CoB (No. 63) by r²SCAN → V/N 8 Å³ per atom; vs lab value: CoB (Pnma): volume = 7.86 Å³/atom (diffraction)
Au<sub>5</sub>AgGa<sub>2</sub> (No. 140), Cu<sub>Ag</sub> center, 1 in 4 by optPBE-vdW (remark: doubtful: it includes the strain energy of another functional's geometry) → ΔE<sub>sub</sub> 0.1 eV
TiCoSi (P31m), Rh substituting for Ti, 1 in 9 by PET-OMat-S (machine-learned potential) → ΔE<sub>sub</sub> 0.5 eV
Li<sub>2</sub>MgCoN<sub>2</sub> (No. 160) by r2SCAN+rVV10 (remark: not the ground state) → V/N 10 Å³ per atom
Cu2HgGeS2Se2 (Fmm2), (110) surface, 5.6 Å film by HSE12 → E<sub>vac</sub> − E<sub>VBM</sub> 6.7 eV
MgCdS<sub>2</sub> (No. 8) by GGA-PBEsol → average distance d<sub>avg</sub> from Cd to the 4 nearest atoms 2.525 Å
Sr<sub>5</sub>InGe<sub>2</sub> (No. 69), Pb<sub>In</sub> center, 1 in 4 by OFR2 → density of states within about 0.4 eV of the Fermi energy 0.704 states/eV per atom
WSTe (No. 160), ultrathin sheet, 4 layers by HISS → calculated minimum direct band gap 2.102 eV, hole eff. mass (directional harmonic avg.) 0.554 m₀
Pd<sub>11</sub>SiIn<sub>4</sub> (No. 8), close pair by GGA-PBEsol (remark: doubtful: the reference from which the result counts may be unsound) → energy change ΔE on forming the pair from isolated defects -0.884 eV
monoclinic WO<sub>3</sub> (No. 14), Sc<sub>W</sub> center (site 1 of 2), 1 in 8 by LDA (remark: doubtful: it includes the strain energy of another functional's geometry) → ΔE<sub>sub</sub> 3.5 eV
AgCuZnGeTe4 (I-4), Ga substituting for Zn, 1 in 5 by HSE → density of states within about 0.4 eV of the Fermi energy 0.133 states/eV per atom
Sr<sub>2</sub>Pt<sub>4</sub>CuAl<sub>3</sub> (No. 115), neutral Al<sub>Pt</sub> center (site 2 of 3), 30-atom cell, from the pure elements by MACE-MPA-0 (machine-learned potential) → E<sub>f</sub> 1.7 eV
Sr<sub>2</sub>Zn<sub>4</sub>AlGe<sub>3</sub> (No. 115) by BEEF-vdW → density of states within about 0.4 eV of the Fermi energy 0.235 states/eV per atom
Cd4ZnSeTe4 (I-4m2), (100) surface, 4.5 Å film by HSE → surface energy γ 0.2 J/m2
InGaSe<sub>3</sub> (No. 36) by N12 → conduction-band effective mass 0.12 m₀
InAu<sub>2</sub>SnBi (No. 12), (0 1 0) face, 6.7 Å film by HSE → calculated band gap E<sub>g</sub> 0.0 eV
In<sub>7</sub>As<sub>2</sub>Sb<sub>5</sub> (No. 1), Sn<sub>In</sub> center (site 1 of 7), 1 in 14 by HSE (remark: doubtful) → ΔE<sub>sub</sub> 0.9 eV
Li2NbF6 (P-31m), (11-20) surface, 9.9 Å film by r²SCAN → average nearest-neighbour interatomic distance 1.904 Å, height difference between the highest and lowest nuclei in the film 9.143 Å, shortest interatomic distance d<sub>min</sub> 1.697 Å
Au<sub>2</sub>ZnAt<sub>4</sub> (No. 111) by r2SCAN+D3(BJ)-ATM → calculated maximum gap around the Fermi energy 0.499 eV, calculated energy of the lowest unoccupied state relative to the highest occupied state 0.499 eV
Ba2CoSi2O7 (P-421m), Cu substituting for Co, 1 in 4 by GGA-PBEsol → net spin magnetic moment per cell 10 μ_B, largest single-site spin moment (m<sub>max</sub>) 2.523 μ_B
Hf<sub>4</sub>NbC<sub>2</sub>N<sub>3</sub> (No. 8), (0 1 0) face, 6.8 Å film by r2SCAN+D3(BJ) → surface energy γ 2.0 J/m2
Cr<sub>2</sub>Rh (No. 227) by BLYP → density of states within about 0.4 eV of the Fermi energy 0.893 states/eV per atom
Ti<sub>3</sub>FeRh<sub>2</sub> (No. 123), (1 1 0) face, 8.2 Å film by r²SCAN → average nearest-neighbour interatomic distance 2.520 Å, height difference between the highest and lowest nuclei in the film 6.593 Å, shortest interatomic distance d<sub>min</sub> 2.353 Å
Cu<sub>2</sub>ZrSSeTe (No. 12) by r²SCAN → ΔE<sub>f</sub> -0.9 eV per atom
Mg<sub>2</sub>Cd<sub>2</sub>HgSeTe<sub>4</sub> (No. 5) by r2SCANh (remark: doubtful: it includes the strain energy of another functional's geometry) → mixing energy relative to Cd<sub>4</sub>HgSeTe<sub>4</sub> and Mg<sub>4</sub>HgSeTe<sub>4</sub> in the I-4 structure 0.240 meV/atom
Ti<sub>10</sub>Ge<sub>3</sub>Si<sub>3</sub> (No. 38), neutral Ge<sub>Ti</sub> center (next to 3 Ge, 3 Si and 2 Ti), 32-atom cell by HSE → density of states within about 0.4 eV of the Fermi energy 0.440 states/eV per atom
CaMnF<sub>6</sub> (No. 12), (0 1 0) face, 14.3 Å film by r2SCAN+rVV10 → total magnetic moment per atom 0.4 μ_B/atom
Nb<sub>2</sub>VAu<sub>2</sub> (No. 139), (0 0 1) face, 22.8 Å film by HSE (remark: doubtful: it includes the strain energy of another functional's geometry) → surface energy γ 1.5 J/m2
CsKAgSb (No. 40) by GGA-PBEsol (remark: doubtful) → hole eff. mass (directional harmonic avg.) 2.737 m₀
FeSbSe (P21/c), (010) surface, 12.1 Å film by r2SCAN+rVV10 → EA 4.7 eV
In2PBi (I-42d) by r2SCAN+SOC → ΔE<sub>f</sub> -0.2 eV per atom
ZrPd6In (P4/mmm) by r²SCAN → lattice constant a 4.004 Å, unit cell dimension c 7.980 Å, volumetric mass density 10.96 g/cm³, average nearest-neighbour interatomic distance 2.815 Å, average distance d<sub>avg</sub> from Zr to the 12 nearest atoms 2.816 Å